We ran TM on ScAuGa (space group Imm2, #44) (remark: doubtful: it includes the strain energy of another functional's geometry) and found that its energy of formation is -0.7 eV/atom.
When Y3Ga2SnGe (space group Cm, #8) is calculated with HSE06, the volume is 23 Å³/atom.
When Ag2CdGeSSe3 (space group Aem2, #39) is calculated with PET-OMAD-S (machine-learned potential), the transverse speed of sound in a polycrystal is 1.611 km/s and the elastic Debye temperature is 185.7 K.
We ran HSE03 on W3Ag2Ni (space group P4/mmm, #123) and found that its elastic constant C33 is 293.7 GPa, its elastic constant C44 is 110.2 GPa, its Poisson's ratio (Hill average) is 0.360, its longitudinal speed of sound in a polycrystal is 4.545 km/s, its transverse speed of sound in a polycrystal is 2.126 km/s and its elastic Debye temperature is 288.1 K.
When p-chloranil (C6Cl4O2) (at 3 GPa) is calculated with HSE06+D3(BJ), the calculated smallest direct gap is 2.335 eV and the hole mass (harmonic mean over directions) is 1.887 m_e.
We ran r2SCAN+rVV10 on AuCu3-type YTl3 and found that its volume is 26 Å³/atom. In the lab, it shows a volume of 25.71 Å³/atom (diffraction).
When Mn3Ga4 (space group Immm, #71) is calculated with r2SCAN, the volume is 15 Å³/atom.
We ran DD-RSH-CAM on C13H11Br2N2Sb (space group Cm, #8) (at 4 GPa) and found that its calculated smallest direct gap is 3.912 eV.
We ran MS-PBEl on PuRu3B2 (space group P6/mmm) and found that its volume is 13 Å³/atom.
When AlMo5 (space group Cmmm, #65) is calculated with HSEsol, the density of states within about 0.2 eV of the Fermi level is 0.631 states/eV per atom.
When TiTa2Ge2 (space group P4/mbm) is calculated with LDA (remark: doubtful: it includes the strain energy of another functional's geometry), the energy of formation is -0.5 eV/atom.
When NiIr5 (space group Cmmm, #65) (+2% (001) biaxial strain) is calculated with r2SCAN, the longest distance from Ir to its first shell of neighbours is 2.823 Å and the strain normal to the (001) plane is -1.952 %.
We ran PET-OMat-S+D3(BJ) (machine-learned potential) on CCl2Se4 (space group Pna2_1, #33) and found that its shear modulus (Hill average) is 3.40 GPa, its Young's modulus (Hill average) is 9.35 GPa and its Poisson's ratio (Hill average) is 0.374.
We ran PBEsol on calcium bromide chloride (CaBrCl) (space group Cmmm, #65) and found that its hole mass (harmonic mean over directions) is 1.970 m_e.
When MgAu8 (space group I4/mmm, #139) is calculated with r2SCAN, the density of states within about 0.2 eV of the Fermi level is 0.311 states/eV per atom.
We ran PBEsol+DMFT on MgMnCoPt (space group F-43m) and found that its largest lasting moment of a d shell in the paramagnet is 3.728 μB and its largest instantaneous moment of a d shell is 3.850 μB.
We ran PET-OMat-S+D3(BJ) (machine-learned potential) on In5SnSb2AsTe (space group P1) (+2% biaxial strain in the (001) plane) and found that its energy relative to the unstrained cell is 4.628 meV/atom and its mean in-plane stress, positive in tension is 1.106 GPa.
When NiAlSn (space group F-43m, #216) (constrained to the NiAlGe lattice) is calculated with rSCAN, the density of states within about 0.2 eV of the Fermi level is 0.283 states/eV per atom, the mean Fermi velocity is 10.63 10⁵ m/s and the largest spin moment on one atom is 0.000 μB.
When C6H4FNO (space group P21) is calculated with HSE06+D3, the calculated band gap is 2.6 eV.
We ran PET-OMat-S (machine-learned potential) on Zr2AgGa3 (space group R-3m, #166) and found that its shear modulus (Hill average) is 65.83 GPa, its Young's modulus (Hill average) is 164.2 GPa, its elastic constant C11 is 193.4 GPa, its elastic constant C12 is 57.20 GPa, its elastic constant C13 is 65.46 GPa and its elastic constant C33 is 214.5 GPa.
When CH3N3O2Se (space group P-1, #2) (at 4 GPa) is calculated with rVV10, the lowest optical phonon at the zone centre (negative if imaginary) is 54.73 cm⁻¹.
When pyrite-type GeN2 is calculated with HSE06, the calculated smallest direct gap is 4.395 eV and the median energy of the optical transitions is 10.12 eV.
We ran SevenNet-0 (machine-learned potential) on Zr6N (space group P-31m, #162) (remark: without LO-TO splitting) and found that its top optical phonon is 446 cm-1.
We ran HSEsol on RbPbRhF6 (space group F-43m, #216) (at 6 GPa) and found that its calculated smallest direct gap is 4.212 eV.
When MgHgPb2As4 (space group I-4) (+1% biaxial strain in the (001) plane, other dimensions held) is calculated with r2SCAN, the energy relative to the unstrained cell is 1.832 meV/atom and the mean in-plane stress, positive in tension is 0.993 GPa.
When Ga13C2 (space group R-3m, #166) is calculated with PBEsol, the lowest optical phonon at the zone centre (negative if imaginary) is 55.52 cm⁻¹.
When NpCu4Al8 (space group I4/mmm, #139) is calculated with PBEsol+SOC (remark: doubtful), the calculated band gap is 0.0 eV.
When Ba2BiNbO6 (space group C2/m) is calculated with MGGAC, the mean electron mass is 0.54 m_e.
When Fe3GeO4 (space group I-42m, #121) (constrained to the Cu3GeO4 lattice) is calculated with HSE06, the density of states within about 0.2 eV of the Fermi level is 0.220 states/eV per atom, the spin polarisation near the Fermi level is -75.47 % and the largest spin moment on one atom is 3.319 μB.
We ran PBEsol on ordered Mg3PdAl0.5Ga0.5 (space group Pmm2, #25) (+1% uniaxial deformation along [010]) (remark: doubtful) and found that its energy relative to the unstrained cell is 0.438 meV/atom.
We ran mTASK on ordered YSc1.5Ga0.5N3 (space group Pm, #6) and found that its calculated band gap is 1.3 eV.
We ran DD-PBE0 on MgHg2S3 (space group Cc, #9) and found that its median energy of the optical transitions is 5.692 eV.